First-principles data

Crystal	Symmetry	System	Theory	Remark	Result	measured
Ta3Nb5Au2	Amm2	at 4 GPa	HSE06	-	DOS near E_F (about ±0.2 eV) 0.687 states/eV per atom	-
Be2ScWS3O3	P1	-	PET-OMAD-S (machine-learned potential)	without LO-TO splitting	highest optical phonon frequency at Γ 773 cm⁻¹	-
KRb2TlCl6	R-3	-	evGW@r²SCAN	-	theoretical bandgap 5.94 eV	-
Ni4SnSiO8	F-43m	pressurized to 8 GPa	HSE06	-	cell volume per atom 9.9 Å3/atom	-
TaNbN2	P-6	same cell size and shape as TaWN2	PBEsol	-	phonon contribution to the basal-plane electrical resistivity at 300 K 16.08 μΩ-cm; c-axis electron-phonon resistivity at 300 K 14.52 μΩ-cm; e-ph coupling constant 0.127; electronic mean free path ℓ at 300 K 26.65 nm	-
Sn3InO	Pm-3m	+2% biaxial strain in the (001) plane	LDA	-	theoretical bandgap 0.00 eV	-
Cu3Au-type VPt3	-	-	HSE06	doubtful	total magnetic moment per atom 0.32 μ_B/atom	saturation moment per atom 0.025 μB (4.2 K, high-field magnetization to 150 kOe)
Li2CdSiSeTe3	Cm	-	r²SCAN	-	theoretical minimum vertical band gap 1.548 eV	-
NbMn4Pb	F-43m	-	MACE-MPA-0 (machine-learned potential)	-	minimum optical phonon frequency ω_min at the Γ point (imaginary modes negative) 76.49 cm⁻¹	-
ZnPb2I6	C2/m	-	rVV10	-	electron effective mass m* 0.45 m₀	-
Ta2NbAsP2	Amm2	-	r²SCAN+D3(BJ)	-	theoretical bandgap 0.00 eV	-
La2RhGa	P4/mmm	-	PBEsol+SOC	-	DOS near E_F (about ±0.2 eV) 0.827 states/eV per atom; average electron speed at the Fermi level 3.908 10⁵ m/s	-
CsAgSn2O3	C2	-	PBEsol	-	static dielectric constant 10.8	-
In3AlSbN3	Pmm2	-	HSE12+SOC	doubtful	DOS near E_F (about ±0.2 eV) 0.090 states/eV per atom	-
CaY2SnO6	R3	under biaxial strain of +4.5% in the (10-10) plane	B3PW91	-	theoretical minimum vertical band gap 5.296 eV	-
Mo2Nb2CN3	Pmm2	-	PBEsol	-	minimum optical phonon frequency ω_min at the Γ point (imaginary modes negative) 151.1 cm⁻¹; e-ph coupling constant 0.212; electronic mean free path ℓ at 300 K 12.66 nm	-